Simulation summary

Crystal; Symmetry; observed; Theory; Volume [Å3/atom]
orthorhombic barium cadmium antimonide (Ba2CdSb2); Cmc2_1, orthorhombic; -; r²SCAN+rVV10; 37.7
Rb5Nb4VO15; P1; -; r²SCAN; 16.0
tetragonal sodium neodymium vanadium oxide (NaNdVO4); P-42_1m, tetragonal; -; r²SCAN+U; 12.5
rhombohedral NH4MnAs3S6; R3, rhombohedral; volume 17.63 Å³/atom (93 K, diffraction); r²SCAN; 18.4
tetragonal iron(II) fluoride (FeF2); I-42d, tetragonal; FeF2 (P42/mnm): volume 12.16 Å³/atom (diffraction); r²SCAN+U; 25.5
trigonal sodium lutetium selenide (NaLuSe2); P-3m1, trigonal; -; r²SCAN+rVV10; 24.4
Nb3B3C; Cmcm; volume 10.47 Å³/atom (diffraction); r²SCAN; 10.5
triclinic arsenic pentachloride (AsCl5); P1, triclinic; -; r²SCAN+D3; 31.6